compound & space group & system & measured & theory & remark & result \\
\hline
hexagonal barium titanate & P6_3/mmc, hexagonal & - & refractive index 2.2 (hexagonal, mean index); BaTiO3 (P4mm): electronic permittivity 5.8 (square of refractive index) & DFT (PBEsol) & - & average ε_∞ 6.100; mean long-wavelength refractive index 2.470 \\
BaSbCl & Cc & +1.5% uniaxial strain along [010], other dimensions held & - & WC & doubtful: the gap is so narrow that the bands may be crossed or inverted & calculated minimum vertical band gap 0.237 eV \\
CoCuAl2 & P4/mmm & - & - & DFT (PBEsol) & - & DOS near E_F (about ±0.2 eV) 0.444 states/eV per atom; average band velocity magnitude at E_F 4.796 10⁵ m/s; DOS spin polarization near E_F 2.75 %; largest on-site spin moment 0.349 μB \\
WZrS4 & - & 2D slab, lattice fixed to that of WMoS4 & - & r2SCAN meta-GGA & - & DOS near E_F (about ±0.2 eV) 0.489 states/eV per atom \\
IrCS4 & P21/c & +1.5% uniaxial strain along [100] & - & PET-MAD-S 1.6 (machine-learned potential) & - & mean atomic volume 18.3 Å3/atom \\
Ba2SrSn3O9 & Cmmm & - & - & MACE-MPA-0 (machine-learned potential) & - & compression modulus 134 GPa \\
Mg5Co9Sb7 & P-6, hexagonal & - & - & DFT (PBEsol) & - & calculated band-gap energy 0.00 eV \\
bismuth sulfide & - & 2D slab, in-plane strain: -2%, biaxial & - & r2SCAN meta-GGA & - & lowest optical-branch frequency at the BZ center (negative for an imaginary mode) 32.99 cm⁻¹ \\
MgSnO2 & Pm & - & - & r2SCAN+D3(BJ) & - & mean atomic volume 15.7 Å3/atom \\
hcp zinc & - & (11-20) biaxial strain, ε = +0.75% & - & vdW-DF & - & DOS near E_F (about ±0.2 eV) 0.208 states/eV per atom; average band velocity magnitude at E_F 13.24 10⁵ m/s; E(ε) − E(0) 1.340 meV per atom; mean in-plane stress (negative in compression) 1.800 GPa \\
2H-chromium diselenide & - & - & CrSe2 (1H (trigonal prismatic) monolayer, P63/mmc): band gap 0.75 eV (monolayer, film, nanostructure, scanning tunneling spectroscopy) & GW (G0W0@PBE) & - & calculated minimum vertical band gap 0.987 eV \\
CaCo2O3 & Pmmn, orthorhombic & - & - & r2SCAN meta-GGA & - & largest on-site spin moment 2.540 μB \\
NaCl-type scandium bismuthide & - & under uniaxial strain of -0.5% in the [111] direction & - & PET-MAD-S 1.6 (machine-learned potential) & without LO-TO splitting & highest optical phonon frequency at Γ 181 cm⁻¹ \\
In2Al2PBi3 & Pmm2, orthorhombic & - & - & RPBE & doubtful: it includes the strain energy of another functional's geometry & formation energy from the elements -0.03 eV per atom \\
Ca2SeSO6 & Pmn2_1, orthorhombic & +3.6% (001) biaxial strain, out-of-plane dimension fixed & - & HSE06@PBE & - & calculated band-gap energy 5.71 eV \\
ScB3N4 & Cm, monoclinic & - & - & r2SCAN meta-GGA & - & mean atomic volume 8.6 Å3/atom \\
CoZn5O6 & Cm & - & - & rigid-ion Morse (force field) & not the ground state & compression modulus 145 GPa \\
MoSSe & P-6m2 & -1% uniaxial strain along [11-20] & - & GFN1-xTB (tight binding) & - & E(ε) − E(0) 0.774 meV per atom; tension-positive uniaxial stress -1.314 GPa \\
magnesium titanate & P4mm, tetragonal & - & MgTiO3 (geikielite, ilmenite type, R-3): density 3.896 g/cm³ (299 K, X-ray diffraction) & r2SCAN meta-GGA & - & lattice parameter a 3.694 angstrom; cell length c 4.540 angstrom; ρ 3.221 g/cm³; mean NN distance 1.878 angstrom; shortest Mg nearest-neighbour distance 2.044 angstrom; first-shell Mg bond distance (max.) 2.044 angstrom \\
In3Al2P5 & R3m, rhombohedral & under uniaxial strain of +0.8% in the [0001] direction & - & DFT (PBEsol) & - & E(ε) − E(0) 0.556 meV per atom; tension-positive uniaxial stress 0.977 GPa \\
Pt3NiSi4 & Pmc2_1, orthorhombic & (001) biaxial strain, ε = +1.5% & - & DFT (PBEsol) & - & calculated band-gap energy 0.00 eV \\
CsSnI2Br perovskite & P4/mmm, tetragonal & ordered Pmmm structure & - & SevenNet-0+D3(BJ) (machine-learned potential) & - & mean atomic volume 44.2 Å3/atom \\
MoIrCoNi & Pmmm, orthorhombic & lattice fixed to that of NbIrCoNi & - & DFT (PBE) & - & calculated band-gap energy 0.00 eV \\
CoCu & P6_3/mmc, hexagonal & - & - & LAK & doubtful: it includes the strain energy of another functional's geometry & formation energy from the elements 0.09 eV per atom \\